Simulation summary

## HoPdSn (space group P-62m)
r2SCAN results
formation energy: -0.99 eV per atom

## Hf6Pd7Al16 (space group Fm-3m), (111) slab
r2SCAN+rVV10 results
surface energy γ: 1.91 J/m²

## LaSc2Si4 (space group Immm), (114) slab
r2SCAN results
surface energy γ: 1.09 J/m²

## CoNi8 (space group P-3m1), (0001) slab, slab: large
RPBE results
RPBE ΔE_ads(*H): -0.39 eV
RPBE ΔE_ads(*O): 0.32 eV
RPBE adsorption energy difference E_ads(H) − E_ads(O): -0.70 eV

## Nb6GeSb (space group Pm-3), (221) surface
r2SCAN results
surface energy γ: 2.03 J/m²

## Ba2Y2O5 (space group C2/m), beryllium interstitial (Be_i)
r2SCAN results
volume change on inserting one Be atom: 7.4 Å^3
change in total magnetization of the cell upon insertion of one Be atom: 0.00 Bohr magnetons

## Sc3InS6 (space group C2/c)
r2SCAN+rVV10 results
shallow-acceptor binding energy (hydrogenic effective-mass model): 40.3 meV
acceptor Bohr radius: 8.6 Å
ionisation energy of a hydrogen-like donor: 37.1 meV
effective Bohr radius of a hydrogenic donor: 9.3 Å
static dielectric constant for point-charge screening: 19.7

## BaMg6Zn2 (space group P4/mmm), (112) slab
r2SCAN results
remark: on (112), next to Ba and Mg
r2SCAN activation energy for dissociation of adsorbed H2: 0.43 eV
Ea(H2(g) dissociative adsorption, r2SCAN): 0.37 eV
r2SCAN saddle-point energy for H2 dissociation: 0.37 eV

## Zr5BBi3 (space group P63/mcm)
r2SCAN results
modulus of rigidity: 63 GPa
Young's modulus (Y): 159 GPa

## CsDyW2O8 (space group Pccm)
HSE06 results
remark: 4f levels left out
calculated band gap: 5.74 eV

## B2 ScPt, (111) slab
r2SCAN results
surface energy γ: 1.46 J/m²

## HgBeTe2 (space group I-42d)
HSE06 with spin-orbit coupling where it matters, at 300 K results
density of states effective mass of holes calculated with the HSE06 hybrid functional: 0.57 m_e

## zinc-blende MgSe (space group F-43m)
r2SCAN+rVV10 results
hole effective mass in the lightest direction: 1.29 m_e
largest principal effective mass of holes: 1.29 m_e
energy separation between the VBM and the opposite-spin valence band edge: 0.00 eV
splitting between the top two valence bands at the VBM: 0.00 eV

## CaZnO2 (space group Pnma), (212) surface
r2SCAN results
surface energy γ: 1.19 J/m²

## Sc4TaN5 (space group C2/m)
r2SCAN results
K0: 240 GPa

## Zr5C3As2 (space group R-3m), (01-18) slab
PBEsol results
surface energy γ: 1.90 J/m²

## PtB (space group R-3m)
PBEsol results
volume per atom: 11.4 A^3/atom
observed: PtB (P63/mmc): volume = 9.91 Å³/atom (diffraction)

## Sr24W7SbO48 (space group P-1)
r2SCANh results
density: 6.22 g/cc
energy above the lowest-energy combination of other phases: 10 meV/atom

## 3R-CuFeO2
a search for hops corrected in HSE06 (with a learned potential, which alone relaxed some or all structures) results
HSE06 hybrid-functional 3D percolation barrier for oxygen vacancy hopping: 2.40 eV

## Zr3MoN6 (space group Cmc21), neutral nitrogen-site vacancy (V_N)
r2SCAN results
ΔM_tot per vacancy: 1 Bohr magnetons

## LaPtSi (space group P213), (110) slab
r2SCAN results
surface energy γ: 1.29 J/m²

## Ag2BeGeSe4 (space group I-4)
r2SCAN+rVV10 results
magnetic moment per atom: 0.00 μB/atom

## YNiZn (space group Pnma), (201) slab, NM calculation
r2SCAN results
work function: 3.61 eV

## DyCoSi (space group Pnma)
r2SCAN results
remark: 4f moments left out
magnetic moment per atom: 0.00 μB/atom

## Sn4S5 (space group I4/m)
r2SCAN+rVV10 results
modulus of rigidity: 22 GPa
Young's modulus (Y): 59 GPa

## Dy4Ni3Ge (space group Pmm2), (001) slab
r2SCAN results
r2SCAN molecular adsorption energy of NH3: -0.82 eV

## In3SbSe2 (space group Immm), (103) slab
RPBE results
ΔE_ads(OH) at the RPBE level: 0.30 eV

## zinc blende MgS, substitutional thallium on the magnesium site (Tl_Mg)
the study of a defect (r2SCAN, along one configuration coordinate) results
defect luminescence FWHM at 300 K: 0.49 eV
HR factor of the defect: 22.3

## ScMnGe (space group Pnma)
r2SCAN results
largest atomic magnetic moment: 3.66 Bohr magnetons
magnetisation μ0M: 0.00 T
magnitude of the spin polarization at the Fermi level: 0.00 %
lowest energy among non-FM spin configurations, referenced to FM: -79 meV per magnetic atom

## CrTi2O6 (space group P-31m), (10-10) slab
r2SCAN+U+rVV10 results
surface energy γ: 1.07 J/m²

## Cu2SiSe3 (space group Cc)
r2SCAN results
density: 5.25 g/cc
energy above the lowest-energy combination of other phases: 19 meV/atom
atomisation energy per atom: 3.69 eV per atom
observed: density = 5.15 g/cm³ (β, monoclinic)

## Al (space group Fd-3m), NM calculation
r2SCAN results
volume per atom: 16.7 A^3/atom
observed: Al (Fm-3m): volume = 16.60 Å³/atom (diffraction)